Compound & Space group & System & Functional & Remark & Result & expt. \\
\hline
ScVAs2Cl2 & Pm & sheet, 1 layer & r2SCAN+rVV10 & doubtful & workfunction 5.24 eV & - \\
(101)-oriented CeFe2Si2 surface & I4/mmm & 10.9 Å film & DFT (LDA) & doubtful & workfunction 5.04 eV & - \\
Pt2Si & P-62m & - & DFT-PBEsol & - & volume 14.4 Å³ per atom & Pt2Si (I4/mmm): volume = 15.49 Å³/atom (diffraction) \\
WMoAl10 & P312 & neutral Al vacancy (site 3 of 5), 36-atom cell & DFT-PBEsol & - & mean radial displacement of the defect's first coordination shell (positive outward) -0.024 Å; maximum host-atom displacement 0.137 Å & - \\
4H-SiC & P63mc & - & HSE06@PBE & - & computed energy gap 3.19 eV & band gap = 3.2 eV (4H, indirect) \\
Ga4AlPAs4 & Cm & point defect P_As^{×} (site 4 of 4), 30-atom cell & DFT-PBEsol & - & mean radial displacement of the defect's first coordination shell (positive outward) -0.066 Å; maximum host-atom displacement 0.067 Å & - \\
InGaSe2 & P-6m2 & Pb substituting for Ga, 1 in 8 & PBE+D3(BJ) & - & substitution energy 1.41 eV & - \\
Ge4P2BrCl & - & Se substituting for Cl in a sheet, 1 in 4 & MACE-MPA-0 (machine-learned potential) & - & substitution energy 0.75 eV & - \\
HfTi2N3 & I4/mmm & (110) surface, 6.5 Å film & DFT-PBE & - & workfunction 2.49 eV & - \\
HfMoN2 & P-6 & - & DFT-PBE & - & computed energy gap 0.00 eV & - \\
InGa3Al2P2As4 & Pm & - & DFT-PBEsol & - & E_form -0.36 eV atom⁻¹ & - \\
Zn2SeS & P-4m2 & neutral S-on-Se antisite, 32-atom cell, from the pure elements & PBE+D3(BJ) & doubtful: it includes the strain energy of another functional's geometry & E_form -0.44 eV & - \\
In6NP5 & P2 & point defect V_In^{×} (next to 1 N), 24-atom cell & DFT-PBE & - & maximum host-atom displacement 0.486 Å & - \\
hcp Rh & P63/mmc & neutral H interstitial, 36-atom cell & DFT-PBE & - & maximum host-atom displacement 0.039 Å & - \\
MgGeO3 (magnesium metagermanate) & C2/m & - & DFT-PBEsol & - & CBM effective mass 0.31 m_e & - \\
(100)-oriented ordered Ga0.2Al0.8As surface & Imm2 & 8.0 Å film & DFT-PBEsol & - & E_vac − E_CBM 4.24 eV & - \\
Ti2Pt2AlAs & Pmn2_1 & point defect Al_Ti^{×} (next to 2 Al, 3 As, 6 Pt and 4 Ti), 24-atom cell & DFT (LDA) & doubtful: the average over energy may be far from the value at the Fermi level itself, and can even change the other way & average DOS within approximately ±0.4 eV of the Fermi level 0.590 states/eV per atom & - \\
W3GeSi5 & Cm & point defect Ga_Si (site 1 of 5), 1 in 15 & DFT-PBEsol & - & cell length a 8.551 Å; unit cell dimension b 3.220 Å; c 9.677 Å; average distance from the dopant site to its 10 nearest neighbors 2.651 Å; change in cell volume per atom 0.588 % & - \\
Sr2H3I & P-3m1 & point defect V_I^{×}, 24-atom cell, from the pure elements & DFT-PBEsol & doubtful: it includes the strain energy of another functional's geometry & E_form 3.80 eV & - \\
VO2 (vanadium dioxide) & Pnma & (001)-oriented surface, 16.8 Å film & DFT-PBEsol & - & surface energy 1.09 J/m2 & - \\
(110)-oriented Zr2CN surface & P4/mmm & 9.2 Å film & DFT-r2SCAN & doubtful: it includes the strain energy of another functional's geometry & surface energy 1.51 J/m2 & - \\
Cd4STe3 & Pmm2 & - & DFT-r2SCAN & - & frequency of the highest optical mode at Γ in the computed cell 253.3 1/cm & - \\
TiRuTe & F-43m & point defect Sb_Te, 1 in 8 & PET-OMat-S (machine-learned potential) & - & substitution energy 0.15 eV & - \\
MnFeTe2 & P-3m1 & - & DFT (LDA) & doubtful & average DOS within approximately ±0.2 eV of the Fermi level 0.635 states/eV per atom; spin polarization P close to the Fermi level 3.14 % & - \\